With r2SCAN+rVV10, we obtain for BeClI in C2/m an atomic volume of 30.3 Å^3/atom. With DFT (r2SCAN), we obtain for AgAlZn in Pnma an atomic volume of 15.7 Å^3/atom. With r2SCAN+rVV10, we obtain for Li2Si4O9 in P-1 an atomic volume of 13.9 Å^3/atom. With DFT (r2SCAN), we obtain for Ti3ON in R3m an atomic volume of 11.2 Å^3/atom. With DFT (r2SCAN), we obtain for Ir3Zn2Ge in P4/nmm an atomic volume of 13.6 Å^3/atom. Calculations on LaGeAsO6 in P312 with DFT (r2SCAN) yield an atomic volume of 12.3 Å^3/atom. With DFT-PBE, we obtain for PtTeTh in P4/nmm an atomic volume of 26.5 Å^3/atom. Experimentally, AlOCl (Pmmn) has a volume of 16.71 Å³/atom (diffraction). With r2SCAN+rVV10, we obtain for aluminum oxychloride in Pca21 an atomic volume of 18.4 Å^3/atom. With r2SCAN+rVV10, we obtain for Hg2SiSe4 in I-4 an atomic volume of 25.8 Å^3/atom. Experiment gives Hg2Se4Sn (I-4) a volume of 27.55 Å³/atom (diffraction). With optB86b-vdW, we obtain for Hg2Se4Sn in I-4 an atomic volume of 28.4 Å^3/atom. With DFT (r2SCAN), we obtain for CaH6IrZn in F-43m (no spin) an atomic volume of 9.4 Å^3/atom. Calculations on Hg3ZnTe4 in I-42m with r2SCAN+rVV10 yield an atomic volume of 29.1 Å^3/atom. With r2SCAN+rVV10, we obtain for AuGaCl4 in Cmcm an atomic volume of 26.9 Å^3/atom. Experimentally, KNbO3 (P4mm) has a volume of 12.98 Å³/atom (diffraction). Calculations on KNbO3 in C2/m with DFT (r2SCAN) yield an atomic volume of 15.8 Å^3/atom. With DFT (r2SCAN), we obtain for N2SY2Zn in R3m an atomic volume of 16.1 Å^3/atom. With r2SCAN+rVV10, we obtain for BiSn in Fm-3m an atomic volume of 30.9 Å^3/atom.